Calculations on TaMoTe4 in #10 with r2SCAN+rVV10 yield a D(E) averaged from about 0.2 eV below to about 0.2 eV above EF of 0.519 states/eV per atom.

With DFT-PBEsol, we obtain for ZrO2 in #60 a ΔHf of -3.49 eV/atom. In the lab, ZrO2 (phase not stated) shows a formation enthalpy of -1090 kJ/mol, or -3.78 eV/atom (298 K).

With DFT-PBEsol, we obtain for Cu2SnGeO6 in #146 a cell volume per atom of 10.3 A^3/atom.

Calculations on NaLiBa6N2 in P-6m2 (+1% biaxial strain in the (0001) plane) with RPBE yield a D(E) averaged from about 0.2 eV below to about 0.2 eV above EF of 0.674 states/eV per atom, an elastic strain energy of 0.972 meV atom⁻¹ and a half-trace of the in-plane stress tensor (compression negative) of 0.387 GPa.

Calculations on wurtzite GaAs in P63mc (at 2 GPa) with GW (G0W0@PBE) yield a computed Eg of 1.08 eV. As measured, GaAs (F-43m) at ambient pressure has a band gap of 1.35 eV (direct).

Calculations on K2PdC2 in #164 (-1.5% biaxial strain in the (10-10) plane) with WC (remark: doubtful) yield an effective mass of electrons of 0.34 m_e.

With DFT-PBE, we obtain for HfZr4N5 in #166 (-1% biaxial strain in the (0001) plane) a relative change in the (0001) interplanar spacing of 0.845 %.

With PET-MAD-S 1.6 (machine-learned potential), we obtain for MgZn3B in #191 (at 6 GPa) a cell volume per atom of 13.1 A^3/atom.

With SevenNet-l3i5 (machine-learned potential), we obtain for Ba2HfPbO6 in P4/mmm (+4.5% uniaxial strain along [100]) an elastic strain energy of 18.51 meV atom⁻¹ and a tension-positive uniaxial stress of 8.004 GPa.

With PET-OMat-S (machine-learned potential), we obtain for Al2GaP2As in #8 a θD from elastic constants of 432.1 K.

Calculations on TiMo3Co8 in #115 (-1% biaxial strain in the (001) plane) with DFT-PBEsol yield a magnetization M of 0.27 Bohr magnetons per atom.

Calculations on In2PSb in #166 (+3% biaxial strain in the (0001) plane) with DFT-PBEsol yield a unit-cell edge length a of 4.049 Å, a lattice parameter c of 20.49 Å, a crystal density of 6.545 g/cm³, a ⟨dNN⟩ of 2.833 Å, a minimum first-shell distance around P of 2.764 Å and a maximum first-shell P–neighbour separation r_max of 2.764 Å.

With vdW-DF-C09, we obtain for W2SSe3 in #164 (remark: doubtful: it includes the strain energy of another functional's geometry) a ΔHf of -0.67 eV/atom.

With GW (G0W0@PBE), we obtain for Li3N in P6/mmm (-1.5% biaxial strain in the (10-10) plane) a computed minimum direct energy gap of 2.122 eV.

With DFT-PBEsol, we obtain for ReZn in Pm-3m a cell volume per atom of 13.5 A^3/atom.

Calculations on Ga2NAs in #156 with PET-OMAD-S (machine-learned potential) yield a cell volume per atom of 16.6 A^3/atom.

Calculations on Sn3Ge2SiN8 in #6 (+0.75% uniaxial strain along [100]) with RPBE (remark: doubtful) yield a mh* (harmonic average over directions) of 1.845 m_e.

With PBE+D3(BJ), we obtain for VSn2S6 in #164 (-1% biaxial strain in the (0001) plane) a D(E) averaged from about 0.2 eV below to about 0.2 eV above EF of 0.243 states/eV per atom, a spin polarisation in the vicinity of the Fermi level of 88.51 %, a largest local spin magnetic moment μ_spin of 1.040 Bohr magnetons, an elastic strain energy of 1.689 meV atom⁻¹ and a half-trace of the in-plane stress tensor (compression negative) of -1.502 GPa.

With DFT-HSE06, we obtain for alpha-quartz SiO2 in #152 a computed minimum direct energy gap of 7.727 eV. In experiments on SiO2 (P42/mnm), the optical gap is 8.75 eV (single crystal, 290 K, optical absorption threshold).

With DFT-PBEsol, we obtain for Y2GaAlO6 in #8 a mean distance d_avg of the 6 nearest atoms from the Y site of 2.263 Å.

Calculations on 2H-SiGe (-4.5% uniaxial strain along [11-20], other dimensions held) with PW91 (remark: without LO-TO splitting) yield a highest phonon wavenumber at q = 0 (without LO–TO splitting) of 420 cm^-1. As measured, Si0.5Ge0.5 (diamond-type random alloy, Fd-3m) has a highest zone-centre phonon of 490 cm⁻¹ (film, 300 K, Raman scattering).

With DFT-PBE, we obtain for PdNi3Si2 in #164 (at 3 GPa) a unit-cell edge length a of 3.937 Å, a lattice parameter c of 5.254 Å, a crystal density of 7.973 g/cm³ and a ⟨dNN⟩ of 2.381 Å.

Calculations on In2CrF4 in #139 with LDA+U yield a magnetization M of 0.53 Bohr magnetons per atom.

With DFT-r2SCAN, we obtain for SnPI in #8 an effective mass of electrons of 0.21 m_e.

Calculations on ZnCd5Te6 in #157 with PBE+D3(BJ) (remark: doubtful: it includes the strain energy of another functional's geometry) yield a ΔHf of -0.34 eV/atom.

Calculations on W3ZrSe4Te4 in #156 with rev-vdW-DF2 yield a D(E) averaged from about 0.4 eV below to about 0.4 eV above EF of 0.287 states/eV per atom.

Calculations on Hg2Zn2S3Se in #156 with DFT-PBEsol yield an effective mass of electrons of 0.06 m_e.

Calculations on ScAl2InO6 in #146 (on the lattice of ScInGa2O6) with SCAN yield a computed Eg of 3.54 eV.

Calculations on ScInN2 in R-3m (+2.4% biaxial strain in the (0001) plane) with DFT-PBEsol yield a half-trace of the in-plane stress tensor (compression negative) of 9.635 GPa.

With PBE+D3(BJ), we obtain for B4N3As in #25 (+1% biaxial strain in the (100) plane, other dimensions held) a D(E) averaged from about 0.2 eV below to about 0.2 eV above EF of 0.050 states/eV per atom.

Calculations on Pb2ZrTiO6 in #99 with PBEsol0 yield a computed Eg of 3.61 eV.

With DFT-PBE, we obtain for SrGeMoO6 in #149 a computed minimum direct energy gap of 1.960 eV.